PET-OMat-S (machine-learned potential) gives ordered In0.5Ga0.125Al0.375P (space group P-4m2) (remark: without LO-TO splitting) a maximum zone-center phonon frequency (no LO-TO splitting) of 430 cm⁻¹. HSE06 predicts that Ba2RuInO6 (space group Fm-3m) (+1.5% equibiaxial strain in (111)) (remark: not the ground state) has an average volume per atom of 14.0 Å^3/atom. Experiment gives unstrained Ba2RuInO6 (P-3m1) a volume of 14.34 Å³/atom (diffraction). HSE06 gives Pt4NiPd3Si4 (space group I-42m) an average DOS within approximately ±0.4 eV of the Fermi level of 0.097 states/eV per atom. r²SCAN+D4 gives Cs2AgAs (space group Cmcm) (+1.5% biaxial strain in the (001) plane) an E(ε) − E(0) of 1.700 meV/atom and an average in-plane stress (tensile positive) of 0.484 GPa. PBE0 gives RbMgZnBO3Br2 (space group R3) (in the unit cell of KMgZnBO3Br2) a theoretical minimum direct band gap of 6.383 eV. HSE06 predicts that Ru2CoAl4 (space group R-3m) (uniaxially strained by -1% along [11-20]) has an average volume per atom of 13.9 Å^3/atom. BEEF-vdW predicts that Sc2Co4BCSi2 (space group Amm2) has an average volume per atom of 11.5 Å^3/atom. SCAN+rVV10 gives LaRuIrP2 (space group I-4m2) a formation energy from the elements of -1.12 eV per atom. HSE03 predicts that C54 TiGe2 has an average DOS within approximately ±0.2 eV of the Fermi level of 0.296 states/eV per atom. SCAN+rVV10 gives Sn3PbSi (space group R3m) an average DOS within approximately ±0.2 eV of the Fermi level of 0.130 states/eV per atom. vdW-DF3-opt2 gives NaBaAs (space group P4/nmm) a formation energy from the elements of -0.91 eV per atom. r²SCAN predicts that AgAlB4 (space group Immm) has an average volume per atom of 9.5 Å^3/atom. PBEsol gives ordered RbIBr0.5Cl0.5 (space group Cm) (+2.25% shear deformation between [001] and [010]) a theoretical band-gap energy of 1.99 eV. r²SCAN+SOC predicts that Zr2InN (space group P63/mmc) (uniaxially strained by +1.5% along [0001]) has an average volume per atom of 17.6 Å^3/atom. r²SCANh gives LiFeF4 (space group Cmmm) a highest spin moment of any atom of 4.191 μ_B. r²SCAN+D3(BJ) predicts that BeSe (space group P-3m1) has a unit-cell edge length a of 3.638 Å, a unit-cell edge length c of 6.375 Å, a density of 3.999 g/cm3 and an average nearest-neighbour interatomic distance of 2.221 Å. As measured, BeSe (sphalerite, F-43m) has a density of 4.315 g/cm³.